Computed values

We ran r²SCAN on a neutral In vacancy (V_{In}) (site 2 of 2) in indium aluminum antimonide In4Al3Sb7 (Imm2) (supercell of 28 atoms) and found that its mean outward shift of the defect site's first shell of neighbours is -0.366 Å and its largest shift of a host atom is 0.456 Å.
We ran PET-OMat-S (machine-learned potential) on intermetallic Hf2FeCu (P4/mmm) and found that its energy of formation is -0.22 eV per atom.
When a film with its surfaces parallel to the (100) planes of intermetallic Co2Pd2Ni5 (ca. 10 Å thick, in the ordered crystal's own setting, outermost Co sites occupied by Fe) is calculated with WC, the net moment is 1.00 μB per atom.
In the lab, PtS (P42/mmc) shows a band gap of 1.4 eV (powder, diffuse reflectance). We ran TPSS on tetragonal PtS and found that its calculated widest gap near the Fermi level is 0.623 eV and its calculated gap between filled and empty levels is 0.623 eV.
When a film with its surfaces parallel to the (001) planes of intermetallic Nb2W (approximately 10 Å thick, with Ta on the outermost Nb sites) is calculated with r²SCAN, the work function is 4.10 eV.
We ran PBEsol+DMFT on the hafnium nickel carbide Hf3NiC (Cmcm) and found that its calculated band gap is 0.00 eV.
We ran r2SCAN+D3(BJ)-ATM on In substituting for Zn in Cd2ZnWO6 (P21/c) (1 in 4) and found that its substitution energy is 0.70 eV.
When the intermetallic MgHf2Ni4Al (10-10) surface (P-3m1) (slab thickness = 10.7 Å) is calculated with LDA, the work function is 3.71 eV.